Calculated properties

With PBEsol, we obtain for CsCl-type MgPd (Pm-3m) a volume of 16 Å³/atom. In experiments on MgPd (Pm-3m), the volume is 15.78 Å³/atom (diffraction).
Calculations on Pb2SnTiO6 (Pmm2) with PBE yield a volume of 15 Å³/atom.
Calculations on HfO2 (P42/nmc) (-3% biaxial strain in the (110) plane) with MACE-MPA-0 (machine-learned potential) yield a volume of 11 Å³/atom. As measured, unstrained HfO2 (P21/c) has a volume of 11.53 Å³/atom (diffraction).
Calculations on Pd5CdAs (P4/mmm, #123) with PBE yield a volume of 17 Å³/atom.
With GFN1-xTB (tight binding), we obtain for W2SSe3 (P3m1) a volume of 18 Å³/atom.
Calculations on kesterite copper zinc tin selenide (I-4, #82) (at 2 GPa) with MACE-MPA-0 (machine-learned potential) yield a volume of 23 Å³/atom. When Cu2ZnSnSe4 (I-42m) at ambient pressure is measured, the volume is 22.93 Å³/atom (diffraction).
Calculations on LuF3 (lutetium trifluoride) (P-3m1, #164) with LDA yield a volume of 13 Å³/atom.
Calculations on GeSi3C3Sn (Pm, #6) with CHGNet 0.3.0 (machine-learned potential) yield a volume of 14 Å³/atom.
With PBEsol, we obtain for matlockite PbFCl a volume of 20 Å³/atom. Experimentally, PbFCl (P4/nmm) has a volume of 20.31 Å³/atom (diffraction).
Calculations on Sc3AlN4 (P4/mmm, #123) with PBEsol yield a volume of 11 Å³/atom.
With Stillinger-Weber (force field), we obtain for Cd3S2Se (P3m1, #156) (-0.75% biaxial strain in the (0001) plane) a volume of 25 Å³/atom.
Calculations on Ta2NbRu3 (P4/mmm) with PET-MAD-S 1.6 (machine-learned potential) yield a volume of 16 Å³/atom.